Computed values

According to HSE06, Bi_Si in copper(II) metasilicate [#51] (1-in-6 replacement) (remark: not the ground state; doubtful) has a computed widest gap near the Fermi level of 1.479 eV. Measurements on undoped CuSiO3 (dehydrated dioptase, R-3) find a band gap of 3.52 eV (powder, 300 K, UV-VIS reflectance).

At the PBEsol level, Te substituting for Se (next to 1 Ge and 1 Si) in SnGe2SiSe8 [P-4] (1 in 16) shows a computed widest gap near the Fermi level of 1.265 eV and a computed gap between filled and empty levels of 1.265 eV.

At the PBEsol level, Zn substituting for Ga in In6Ga2PtO8 [Fm-3m] (1 in 4) shows a computed widest gap near the Fermi level of 0.761 eV and a computed gap between filled and empty levels of 0.000 eV.

According to DD-r²SCANH, neutral Cu_i in AlGa6InN8 [#216] (32 atoms per supercell) has a computed widest gap near the Fermi level of 2.344 eV and a computed gap between filled and empty levels of 0.000 eV.

According to vdW-DF-C09, Rh_Ni (site 1 of 2) in Ni3Mg2O8 [#12] (1-in-6 replacement) (remark: doubtful) has a computed widest gap near the Fermi level of 0.304 eV.

According to r²SCAN+rVV10, Si_P (next to 1 Al and 3 Ga) in AlGa6P2As5 [#8] (1-in-6 replacement) has a computed widest gap near the Fermi level of 1.505 eV and a computed gap between filled and empty levels of 0.000 eV.

At the HSE06 level, neutral V_Br in TlGeSbBr6 [#149] (27 atoms per supercell) (remark: doubtful) shows a computed widest gap near the Fermi level of 1.338 eV.

At the r²SCAN+D3(BJ)-ATM level, neutral V_O (3-fold site) in NbHf2ScO8 [#82] (24 atoms per supercell) shows a computed widest gap near the Fermi level of 2.736 eV and a computed gap between filled and empty levels of 0.458 eV.